Calculated properties

Crystal	Space group	System	Functional	Result	expt.
NiAs-type MoN	P63/mmc	+1.5% shear strain between [0001] and [11-20]	PBEsol	avg. NN distance r_NN 2.143 Å; shortest N nearest-neighbour distance 2.143 Å; longest N bond length in the first coordination shell 2.171 Å	-
Ca₃SbN	No. 221	ε_[110] = +1%, uniaxial	PBE	mean atomic volume 23.4 Å³/atom	unstrained Ca3SbN (Pm-3m): volume = 22.87 Å³/atom (diffraction)
ordered CdS₀.₆₂₅Se₀.₃₇₅	No. 6	ε_[001] = -0.5%, uniaxial	Stillinger-Weber (force field)	mean atomic volume 25.8 Å³/atom	-
silver(I) iodide (AgI)	No. 63	-	optB88-vdW	theoretical band gap E_g 0.62 eV	AgI (phase not stated): band gap = 2.8 eV (298 K)
ordered Ge₀.₅Sn₀.₅SSe	-	two-dimensional crystal, in-plane strain: +2.4%, biaxial	PBE	CBM depth below vacuum 5.72 eV	-
SnGeSb4Te8	-	sheet, +2% uniaxial strain along a shortest lattice vector, other dimensions held	PBE	ionisation energy 4.85 eV	-
iron(II) chloride (FeCl₂)	No. 166	+1.5% biaxial strain parallel to (0001), zero out-of-plane strain	rev-vdW-DF2	avg. NN distance r_NN 2.462 Å; shortest Fe nearest-neighbour distance 2.462 Å; longest Fe bond length in the first coordination shell 2.462 Å	-
Zr2CN	Fmmm	-	PBEsol	lattice parameter a 6.526 Å; cell length b 9.228 Å; length of lattice vector c 13.06 Å; crystallographic density D_x 7.039 g/cm^3; avg. NN distance r_NN 2.295 Å; d_min(Zr–any atom) 2.281 Å	-